Simulation summary

formula & symmetry & case & functional & remark & result & observed \\
\hline
MgRh$_{2}$In & P4/mmm, No. 123 & - & vdW-DF-cx & - & cell volume per atom 16 Å³/atom & - \\
Ag$_{2}$CdPbTe$_{4}$ & I$\bar{4}$2m, No. 121 & - & TM & - & E$_{f}$ 0.0 eV/atom & - \\
cubic HgTe & F$\bar{4}$3m, No. 216 & -3% biaxial strain in the (001) plane & Stillinger-Weber (force field) & without LO-TO splitting & ω$_{max}$(Γ) 175 1/cm & HgTe (zinc blende, F-43m): highest zone-centre phonon = 116 cm⁻¹ (film, 1.5 K, resonant Raman scattering) \\
La$_{7}$In & Fm$\bar{3}$m, No. 225 & +1.5% uniaxial strain along [110] & DFT-PBEsol & - & average DOS within approximately ±0.2 eV of the Fermi level 1.279 states/eV per atom; ΔE vs. the undeformed cell 0.992 meV per atom; uniaxial stress (+ tensile, − compressive) 0.690 GPa & - \\
YAgSe2 & C2/m & -1% biaxial strain in the (010) plane & hybrid DFT (HSE06) & - & calculated bandgap energy 2.6 eV & - \\
Si3CGe2 & I-4m2 & - & r2SCAN+rVV10+SOC & - & average DOS within approximately ±0.2 eV of the Fermi level 0.042 states/eV per atom & - \\
NbMo & Pm$\bar{3}$m, No. 221 & - & PET-OMAD-S (machine-learned potential) & - & E$_{f}$ -0.1 eV/atom & - \\
MgZn$_{4}$S$_{3}$Te$_{2}$ & Imm2, No. 44 & - & PET-OMat-S+D3(BJ) (machine-learned potential) & - & isotropic shear modulus μ (Hill approximation) 22.58 GPa; modulus of elasticity (Hill average) 60.05 GPa; ν$_{H}$ 0.330; longitudinal acoustic velocity (polycrystalline average) 4.436 km s⁻¹; transverse acoustic velocity v$_{T}$ in polycrystalline form 2.234 km s⁻¹; Θ$_{D}$ (elastic) 260.8 K & - \\
Na$_{3}$CuAgAuC$_{6}$ & Cm, No. 8 & - & PET-MAD-S 1.6 (machine-learned potential) & - & transverse acoustic velocity v$_{T}$ in polycrystalline form 2.365 km s⁻¹; Θ$_{D}$ (elastic) 301.6 K & - \\
Pt$_{3}$TeS$_{3}$Se$_{2}$ & Cm, No. 8 & - & rVV10 & - & cell volume per atom 21 Å³/atom & - \\
Ba$_{3}$In$_{4}$O$_{9}$ & R32, No. 155 & - & PBEsol+D3 & - & hole conductivity effective mass (directional harmonic mean) 1.516 m0 & - \\
Be$_{4}$CdTe$_{5}$ & I$\bar{4}$m2, No. 119 & +1.6% uniaxial strain along [001] & hybrid DFT (HSE06) & doubtful: the k-points may have missed a band edge, or a crossing of bands & calculated bandgap energy 2.5 eV & - \\